SrZn2GaSi in Imm2 by DFT-r2SCAN -> volume 19.5 Å³ per atom
cubic K2SiF6 in Fm-3m by DFT-r2SCAN -> volume 14.4 Å³ per atom [experiment: volume 14.99 Å³/atom (diffraction)]
Ca2In5Bi in Pbam by DFT-r2SCAN -> volume 26.8 Å³ per atom
K2NdErSe4 in P2/m by r2SCAN+rVV10 -> volume 29.2 Å³ per atom
C16H14CaO8 in C2/c by r2SCAN+rVV10 -> volume 10.1 Å³ per atom
Br8 Li1 Rb3 Tl4 in C2/m, no. 12 by r2SCAN+rVV10 -> volume 35.9 Å³ per atom
Au1 In3 La6 in Pnnm, no. 58 by DFT-r2SCAN -> volume 32.5 Å³ per atom
B2 VRu by DFT-r2SCAN -> volume 13.5 Å³ per atom [experiment: volume 13.37 Å³/atom (diffraction)]
C6H2Cl3OTl in C2/c by r2SCAN+rVV10 -> volume 15.0 Å³ per atom [experiment: volume 15.62 Å³/atom (100 K, diffraction)]
Ge6 Ru7 Zr4 in Im-3m, no. 229 by DFT-r2SCAN -> volume 15.8 Å³ per atom
Cu2 Ni1 Sc3 Zn3 in P-62m, no. 189 by DFT-r2SCAN -> volume 15.9 Å³ per atom
CaMgSc4O8 in R3m by DFT-r2SCAN -> volume 12.6 Å³ per atom
K2 Mn1 O12 W3 in R-3m, no. 166 by r2SCAN+U -> volume 14.4 Å³ per atom
In2 O1 Ti6 in Fm-3m, no. 225 by DFT-r2SCAN -> volume 16.1 Å³ per atom
Ca1 Cu1 Ga2 Pt1 in P4/nmm, no. 129 by DFT-r2SCAN -> volume 18.3 Å³ per atom
RaCrN2 in Cmce by DFT-r2SCAN -> volume 17.2 Å³ per atom
Sc2Br2Cl in C2/m by r2SCAN+rVV10 -> volume 26.7 Å³ per atom
Mg1 Rh4 Y1 in F-43m, no. 216 by DFT-r2SCAN -> volume 16.8 Å³ per atom
B1 Li1 Se3 in P-1, no. 2 by DFT-r2SCAN -> volume 23.5 Å³ per atom
Mg4 Sn3 Zn1 in P4/mmm, no. 123 by DFT-r2SCAN -> volume 22.0 Å³ per atom
La2 Ni3 P4 Pd1 in P-4m2, no. 115 by DFT-r2SCAN -> volume 16.1 Å³ per atom
Ag2 Si1 Sn1 Te4 in Fmm2, no. 42 by r2SCAN+rVV10 -> volume 31.1 Å³ per atom
Pd1 Rh2 Zn9 in P4/mmm, no. 123 by DFT-r2SCAN -> volume 13.6 Å³ per atom
Pd9 Pt2 Zn1 in P4/mmm, no. 123 by DFT-r2SCAN -> volume 14.8 Å³ per atom
Rh1 Ru1 Y1 in Imma, no. 74 by DFT-r2SCAN -> volume 17.6 Å³ per atom
Na2ThP2 in P-3m1 by DFT-r2SCAN -> volume 24.6 Å³ per atom
HfZr2InB in P4/mmm by DFT-r2SCAN -> volume 19.9 Å³ per atom
Cu1 F1 O3 Ta1 in P-1, no. 2 by r2SCAN+U -> volume 12.5 Å³ per atom
Pt2 Sb1 Sr2 in C2/c, no. 15 by r2SCAN+rVV10 -> volume 24.4 Å³ per atom
Sc5Zr5Bi6 in Amm2 by DFT-r2SCAN -> volume 24.2 Å³ per atom
Sc4AuGeC2 in P-6m2 by DFT-r2SCAN -> volume 16.7 Å³ per atom
As1 B1 Nb2 in P63/mmc, no. 194 by DFT-r2SCAN -> volume 14.9 Å³ per atom